## HBO2 (P41)
r2SCAN+rVV10 results
volume: 6.6 Å³/atom
measured: HBO2 (P21/c): volume 8.88 Å³/atom (diffraction)

## Ni4CaB (P6/mmm), element: H
r²SCAN results
mean binding energy of H in the voids: 0.50 eV per atom
swelling on filling with H: 1.8 %
H atoms taken up per formula unit: 0.5
energy above rivals once filled with H: 14 meV per atom
size of the change of volume for each H atom added: 2.7 Å³